Computed values

| crystal | symmetry | system | functional | result | measured |
|---|---|---|---|---|---|
| BaSe3 | P-421m | +3.6% uniaxial strain along [100] | HSE06 hybrid DFT | computed VBM–CBM gap 1.75 eV | unstrained BaSe3 (P-421m): band gap = 1.6 eV (powder, optical absorption edge) |
| NiSn₄ | I4/mmm | biaxial ε∥ = +2.4%, (001) plane | HSE06 hybrid DFT | V/N 24.5 Å³ per atom | - |
| orthorhombic Cd₂SnO₄ | - | [001] axis strained by +2.25%, remaining dimensions unchanged | r2SCAN meta-GGA | total energy per atom referenced to zero strain 5.400 meV per atom; tension-positive uniaxial stress 5.913 GPa | - |
| MgRuRhSi | F4̄3m | - | r2SCAN meta-GGA | unit-cell parameter a 5.941 Å; crystallographic density Dx 8.123 g cm⁻³; mean NN distance 2.572 Å | - |